| Compound | Symmetry | System | Method | Remark | Result | observed |
|---|---|---|---|---|---|---|
| Ag2ZnGeSe4 | I-4 | As substituting for Se, 1 in 16 | r²SCAN+rVV10 | doubtful: it includes the strain energy of another functional's geometry | substitution energy E_sub 1.4 eV | - |
| gittinsite (CaZrSi₂O₇) | - | Ge_Si, 1 out of 6 | HSE | - | substitution energy E_sub 3.7 eV | - |
| LiBC | P63/mmc | Zn substituting for B, 1 in 18 | LDA | doubtful: it includes the strain energy of another functional's geometry | substitution energy E_sub 5.1 eV | - |
| Mg₂La₃In₄(110) | C2/m | d_slab = 9.0 Å | r²SCAN+SOC | - | workfunction 3.2 eV | - |
| MnCoGe(101̄0) | P6̄2m | d_slab = 15.8 Å | GGA-PBEsol | - | density of electronic states g(E) within roughly 0.2 eV on either side of the Fermi level 0.633 states/eV per atom; electron spin polarization in an energy window around EF -27.99 %; maximum local spin moment 3.415 μ_B | - |
| BaMgAu₂Zn(100) | I4̄m2 | d_slab = 6.5 Å | HSE | - | workfunction 3.3 eV | - |
| Ti₂NiPd₅ | I4/mmm | - | r²SCAN | - | E_form -0.6 eV atom⁻¹ | - |
| ReCr₂O₆(101) | P4₂/mnm | d_slab = 8.0 Å | HISS | - | calculated band gap 2.5 eV | - |
| V-phase Sc₂AlSi₂(100) | - | d_slab = 16.4 Å | HSE | - | calculated band gap 0.0 eV | - |
| Fe₅Co₇ | P3m1 | - | SevenNet-l3i5 (machine-learned potential) | - | c44 92.78 GPa; VRH Poisson's ratio 0.297 | - |
| Sn₂Ge₅C | Pm | Hᵢ⁰, relative to the pure elements, supercell of 32 atoms | HSE | doubtful: it includes the strain energy of another functional's geometry | energy of formation -0.2 eV | - |
| Ni₆BSi₂ | P31m | B_Si⁰, supercell size: 27 atoms | HSE | - | density of electronic states g(E) within roughly 0.4 eV on either side of the Fermi level 0.316 states/eV per atom | - |
| LuScFe₄C₄ | F222 | - | GGA-PBEsol | - | density of electronic states g(E) within roughly 0.4 eV on either side of the Fermi level 0.585 states/eV per atom | - |
| SrAg₂InGa(010) | Imm2 | d_slab = 6.7 Å | r²SCAN | - | surface formation energy 0.8 J/m² | - |
| Sr₃Ag₃Zn₈ | C2/m | Ga_Zn (5-fold site), 1 out of 16 | r²SCAN+D4 | - | density of electronic states g(E) within roughly 0.4 eV on either side of the Fermi level 0.429 states/eV per atom | - |
| Pt₂TeSCl₄ | P1 | - | SCAN+rVV10 | - | CBM effective mass 0.78 m₀ | - |
| Ag₃Rh₃Co₆Al₄ | Cm | - | GGA-PBEsol | - | net magnetic moment μ 0.6 μ_B/atom | - |
| TiPt8 | I4/mmm | - | r²SCAN | - | density of electronic states g(E) within roughly 0.2 eV on either side of the Fermi level 0.881 states/eV per atom | - |
| ZrGeO4 | P4/nbm | - | GGA-PBEsol | - | volume per atom 10 A^3/atom | ZrGeO4 (I41/a): volume 10.41 Å³/atom (diffraction) |
| KNa₂P | Pmmn | - | HSE12 | - | calculated Eg (direct) 1.090 eV | - |
| MgZnSe₂(010) | Pmc2₁ | d_slab = 7.1 Å | HSEsol | - | conduction band minimum below the vacuum level 3.3 eV | - |
| Fe₅PtPd₃Ni(110) | P4mm | d_slab = 7.5 Å | r²SCAN | - | density of electronic states g(E) within roughly 0.2 eV on either side of the Fermi level 0.689 states/eV per atom; electron spin polarization in an energy window around EF -66.00 %; maximum local spin moment 3.416 μ_B | - |
| Hf₂ZrV₂Se₁₀ | C2/m | free-standing 2D crystal, 1L nanosheet | HSE06+D3(BJ) | - | maximum local spin moment 1.681 μ_B | - |
| Sc₁₀Ga₃As₃ | P6̄2m | - | GGA-PBEsol | - | K0 88 GPa | - |
| Na6MgSn2 | C2/m | - | MACE-MPA-0 (machine-learned potential) | - | K0 16 GPa | - |
| Sc₅PS₄(010) | Immm | d_slab = 10.3 Å | optB88-vdW | doubtful: it includes the strain energy of another functional's geometry | surface formation energy 0.9 J/m² | - |
| CaMgCu₂P₂(112̄0) | P3̄m1 | d_slab = 3.9 Å | r²SCAN | - | calculated band gap 0.5 eV | - |
| MgCd₂Sn₂Se₅(112̄0) | R3m | d_slab = 6.1 Å | r²SCAN | doubtful: the gap is so narrow that the bands may be crossed or inverted | calculated Eg (direct) 0.326 eV | - |
| La₂Rh₃Co₂B₄ | Fmmm | - | r²SCAN | - | density of electronic states g(E) within roughly 0.4 eV on either side of the Fermi level 0.375 states/eV per atom | - |
| Cu₂AlBS₄(100) | I4̄ | d_slab = 7.6 Å | LDA | - | calculated band gap 1.2 eV | - |
| half-Heusler MgNiSb | - | Cd_Mg, 25% Cd doping | HSE | - | density of electronic states g(E) within roughly 0.4 eV on either side of the Fermi level 0.376 states/eV per atom | - |
| CrNi2 | I4/mmm | (001) surface, 21.3 Å film | MACE-MPA-0 (machine-learned potential) | - | surface formation energy 2.6 J/m² | - |